Simulation summary

C4H6N4O3S2 (space group P-1) (at 4 GPa) was studied in rVV10, where its average volume per atom equals 9.2 Å3/atom. In the lab, C4H6N4O3S2 (P-1) at ambient pressure shows a volume of 10.81 Å³/atom (100 K, diffraction).
Within r²SCAN+rVV10, Sn4HfSe7Te3 (space group P3m1) is found to have an average volume per atom of 28.1 Å3/atom.
NiBaGe2 (space group Cmcm) was studied in r²SCAN, where its average volume per atom equals 21.8 Å3/atom.
B1 NpS was studied in OFR2, where its average volume per atom equals 20.7 Å3/atom.
Within GGA-PBEsol, Ba4Au2AsP (space group P2/m) is found to have an average volume per atom of 35.3 Å3/atom.
Ru2Mo2Si3Ge (space group P4mm) was studied in BEEF-vdW, where its average volume per atom equals 13.7 Å3/atom.
Within SevenNet-0 (machine-learned potential), In2Ge2Te7 (space group Fd-3m) is found to have an average volume per atom of 31.8 Å3/atom.
Within r²SCAN, RuW (space group Pm-3m) is found to have an average volume per atom of 15.0 Å3/atom.
Cd2Au2ScY (space group P4/mmm) (-1.5% biaxial strain in the (110) plane) was studied in SevenNet-0 (machine-learned potential), where its average volume per atom equals 21.3 Å3/atom.
InNiZrLi (space group P4/nmm) was studied in MACE-MPA-0 (machine-learned potential), where its average volume per atom equals 17.0 Å3/atom.
C4Si (space group R3m) was studied in r²SCAN, where its average volume per atom equals 7.6 Å3/atom.
Within GGA-PBEsol, TlCuNa2F6 (space group Fm-3m) is found to have an average volume per atom of 15.5 Å3/atom.
Pt2Al3 (space group P-3m1) (-2.4% uniaxial strain along [0001]) was studied in DFT-LDA, where its average volume per atom equals 15.4 Å3/atom.
AgAu (space group P21/m) was studied in HSE, where its average volume per atom equals 17.6 Å3/atom.
Within GGA-PBEsol, zircon-type YbAsO4 (+1.5% uniaxial strain along [001]) is found to have an average volume per atom of 12.6 Å3/atom. In experiments on unstrained YbAsO4 (I41/amd), the volume is 12.64 Å³/atom (293 K, diffraction).
SnZrLaKO6 (space group I-4) (-1% biaxial strain in the (110) plane) was studied in CHGNet 0.3.0 (machine-learned potential), where its average volume per atom equals 13.9 Å3/atom.
Within r²SCAN+D3(BJ)-ATM, Al3CuSc2 (space group P3m1) is found to have an average volume per atom of 17.4 Å3/atom.
Within GGA-PBEsol, Al2NiNd (space group Cmcm) is found to have an average volume per atom of 18.2 Å3/atom.
Within HSE, MgMoTiC (space group P63mc) is found to have an average volume per atom of 14.5 Å3/atom.
Within SCAN, ordered Sn1.75Si0.25C (space group P3m1) is found to have an average volume per atom of 21.6 Å3/atom.
Within r²SCAN, In2GaFe5 (space group P4/mmm) (at 20 GPa) is found to have an average volume per atom of 12.8 Å3/atom.
Within r²SCAN, Ga4ScYLa2 (space group P4/mmm) is found to have an average volume per atom of 23.6 Å3/atom.
Within GGA-PBEsol, TiNiCo8Nb2 (space group P3m1) is found to have an average volume per atom of 11.6 Å3/atom.
BiTe (space group P63/mmc) was studied in GGA-PBEsol, where its average volume per atom equals 31.5 Å3/atom. In the lab, BiTe (P-3m1) shows a volume of 33.94 Å³/atom (diffraction).